Computed values

At the GGA-PBEsol level, Lu2Te3 (lutetium sesquitelluride) (space group R-3c) shows a hole mass (harmonic mean over directions) of 0.193 m_e. According to WC, AlCu2Ni (space group F-43m) (at a pressure of 6 GPa) (remark: without LO-TO splitting) has a highest zone-center phonon frequency of 341 cm⁻¹. According to MACE-MPA-0+D3(BJ) (machine-learned potential), In2Ga2AsBi3 (space group R3m) has a volume of 32 Å³ per atom. According to r²SCAN, Si3SnTi2V2 (space group Pm) (remark: doubtful: it includes the strain energy of another functional's geometry) has a formation energy of -0.4 eV per atom. According to r²SCAN, a freestanding sheet of GaSe (gallium(II) selenide) (+1.5% in-plane biaxial strain) has a mean distance to the nearest neighbour of 2.461 Å, a height between the outermost atoms of 4.705 Å, a shortest distance from Ga to its first shell of neighbours of 2.442 Å and a longest distance from Ga to its first shell of neighbours of 2.481 Å. According to GGA-PBE, Sc2GaAlO6 (space group R3) (+0.75% shear strain between [0001] and [1-100]) (remark: doubtful) has a mean electron effective mass of 2.32 electron masses. According to DFT-LDA, Al3BIn4N8 (space group Cm) has a mean electron effective mass of 0.16 electron masses. According to rigid-ion Morse (force field), wurtzite magnesia has a volume of 12 Å³ per atom. Experimentally, MgO (Fm-3m) has a volume of 9.35 Å³/atom (300 K, diffraction). At the DFT-LDA level, O4TiV (space group I-4m2) (under biaxial strain of +0.75% in the (001) plane) shows a density of states within about 0.2 eV of the Fermi level of 0.515 states/eV per atom, a spin polarisation near the Fermi level of 80.30 %, a largest spin moment on one atom of 0.741 μB, an energy relative to the unstrained cell of 1.180 meV/atom and a mean in-plane stress, positive in tension of 2.558 GPa. According to GGA-PBE, Ge4SSe2Te (space group Pm) (+1% biaxial strain in the (001) plane, other dimensions held) has a computed smallest direct gap of 0.725 eV. According to PET-OMAD-S (machine-learned potential), CHf3N2 (space group P21/m) (under biaxial strain of +2% in the (001) plane) has a volume of 12 Å³ per atom. At the DFT-LDA level, Al7As2N2P3 (space group Imm2) (ε = +3% along [001], all other strain components zero) (remark: doubtful: the gap is so narrow that the bands may be crossed or inverted) shows a computed smallest direct gap of 0.157 eV. At the GGA-PBEsol level, KAlMo2O8 (potassium aluminium molybdate) (space group P-3m1) (at a pressure of 1.5 GPa) shows a lattice constant a of 5.530 Å, a lattice constant c of 6.832 Å, a density of 3.542 g/cm³ and a mean distance to the nearest neighbour of 1.849 Å. Experimentally, KAlMo2O8 (P-3m1) at ambient pressure has a = 5.545, c = 7.07 Å and a density of 3.4 g/cm³ (X-ray density). At the r²SCAN level, CaMgS2 (space group R-3m) (on the lattice of SrMgS2) shows a computed band gap of 3.4 eV. At the MACE-MPA-0 (machine-learned potential) level, Pb2FeTaO6 (lead ferrotantalate) (space group P4/mmm) ((100) biaxial strain, ε_∥ = +2%, ε_⊥ = 0) shows an energy relative to the unstrained cell of 11.75 meV/atom and a mean in-plane stress, positive in tension of 6.738 GPa. At the GGA-PBEsol level, Zn3In2O6 (space group R3m) shows a lattice constant a of 3.413 Å, a lattice constant c of 41.74 Å, a density of 6.172 g/cm³ and a mean distance to the nearest neighbour of 2.001 Å. According to DFT-LDA, Ni2GeSi (space group Pmm2) (+0.8% uniaxial strain along [100]) has a volume of 12 Å³ per atom. According to HSE03, GeSi (space group Imm2) has a computed smallest direct gap of 0.770 eV. At the PBEsol+D3(BJ) level, Cd4KP3 (space group R-3m) (under biaxial strain of -1.5% in the (0001) plane) (remark: doubtful: so small a gap may close between the k-points) shows a computed band gap of 0.0 eV. According to PW91, GeO6Si2 (space group C2) ([001] axis strained uniaxially by -0.8%) has a mean electron effective mass of 0.57 electron masses. According to HSE06@PBE, HgF2 (space group Fm-3m) (on the lattice of CdF2) has a computed smallest direct gap of 2.946 eV. According to HSE03, a freestanding sheet of BCGaO has a computed smallest direct gap of 2.505 eV. At the MACE-MPA-0 (machine-learned potential) level, Ba2CuO6Te (space group I4/mmm) (under biaxial strain of +3% in the (110) plane) shows an energy relative to the unstrained cell of 9.883 meV/atom and a mean in-plane stress, positive in tension of 3.468 GPa. At the GGA-PBE level, Li5Ni9P7 (space group P-6) shows a formation energy of -0.7 eV per atom.